DFT results

crystal & symmetry & method & remark & result & expt. \\
\hline
trigonal Pb3S2Se & P-3m1 & PET-OMat-S (machine-learned potential) & - & second-order elastic constant C44 39.35 GPa; Poisson's ratio (Voigt–Reuss–Hill average) 0.275; longitudinal sound velocity v_l (polycrystalline) 3.273 km s⁻¹; speed of sound (shear waves, polycrystal) 1.823 km s⁻¹; θ_D from elastic constants 198.9 K & - \\
hexagonal KSn2AsBr2 & P-6m2 & rev-vdW-DF2 & doubtful & second-order elastic constant C44 18.60 GPa; Poisson's ratio (Voigt–Reuss–Hill average) 0.315; longitudinal sound velocity v_l (polycrystalline) 3.232 km s⁻¹; speed of sound (shear waves, polycrystal) 1.679 km s⁻¹; θ_D from elastic constants 178.2 K & - \\
hexagonal ordered ScIn0.5Ga0.5O3 & P-6m2 & MACE-MPA-0+D3(BJ) (machine-learned potential) & - & second-order elastic constant C44 80.31 GPa; Poisson's ratio (Voigt–Reuss–Hill average) 0.333; longitudinal sound velocity v_l (polycrystalline) 7.053 km s⁻¹; speed of sound (shear waves, polycrystal) 3.528 km s⁻¹; θ_D from elastic constants 512.0 K & - \\
trigonal TiSiC2 & P3m1 & PET-MAD-S 1.6 (machine-learned potential) & - & second-order elastic constant C44 95.53 GPa; Poisson's ratio (Voigt–Reuss–Hill average) 0.278; longitudinal sound velocity v_l (polycrystalline) 9.457 km s⁻¹; speed of sound (shear waves, polycrystal) 5.241 km s⁻¹; θ_D from elastic constants 765.3 K & - \\
trigonal Zn6SeS2Te3 & P31m & PET-OMat-S (machine-learned potential) & - & second-order elastic constant C44 18.43 GPa; Poisson's ratio (Voigt–Reuss–Hill average) 0.309; longitudinal sound velocity v_l (polycrystalline) 4.035 km s⁻¹; speed of sound (shear waves, polycrystal) 2.120 km s⁻¹; θ_D from elastic constants 240.2 K & - \\
CuO & P63mc & MACE-MPA-0 (machine-learned potential) & doubtful: it relaxed to a cell whose proportions differ from the given one's by over 8% & second-order elastic constant C44 15.95 GPa; Poisson's ratio (Voigt–Reuss–Hill average) 0.464; longitudinal sound velocity v_l (polycrystalline) 5.047 km s⁻¹; speed of sound (shear waves, polycrystal) 1.310 km s⁻¹; θ_D from elastic constants 197.0 K & CuO (C2/c): Poisson's ratio = 0.31 (polycrystal, measured elastic data extrapolated to full density), Debye temperature = 390 K (calorimetric, low-temperature heat capacity) \\
hexagonal MgCu2TiO4 & P-6m2 & rigid-ion Morse (force field) & - & second-order elastic constant C44 80.22 GPa & - \\
rhombohedral InGaNAs & R3m & MACE-MPA-0 (machine-learned potential) & - & second-order elastic constant C44 21.67 GPa & - \\